Computed values

Formula, Symmetry, experiment, Functional, Result
Rh4Ge3As, Pm, -, r2SCAN, formation energy from the elements -0.58 eV/atom
RbCr(C2O4)2·2H2O, C2/m, "volume = 12.22 Å³/atom (293 K, diffraction)", r2SCAN+U, V/N 12.2 A^3/atom
CaNb(BO3)2, R-3, -, r2SCAN, formation energy relative to the convex hull 64 meV atom⁻¹; cohesive energy (E_coh) 6.63 eV/atom; crystallographic density Dx 3.76 g/cc
orthorhombic molybdenum digermanide, -, -, r2SCAN, Mo 4d PDOS at EF (states/eV/Mo atom) 0.26; Ge 4s PDOS at EF (states/eV/Ge atom) 0.002; Ge 4p PDOS at EF (states/eV/Ge atom) 0.017
Ba2AgAu, Pmc2_1, -, r2SCAN, Ba 5p PDOS per atom integrated over occupied states 6.0; normalized first moment of the occupied Ba 5p projected density of states about EF -14.40 eV; Ag 4d PDOS per atom integrated over occupied states 9.9; normalized first moment of the occupied Ag 4d projected density of states about EF -5.05 eV; Au 5d PDOS per atom integrated over occupied states 9.8; normalized first moment of the occupied Au 5d projected density of states about EF -4.54 eV
Ba2PmPaAs4, P2/m, -, r2SCAN+rVV10, hole mass 12° off [101] 0.21 m_0; effective hole mass parallel to b 0.41 m_0; hole mass 9° off [10−1] 0.88 m_0
La2Rh2Ga, Cmce, -, r2SCAN, V/N 22.0 A^3/atom
BaHg2(BO3)2, P-1, -, r2SCAN, V/N 14.8 A^3/atom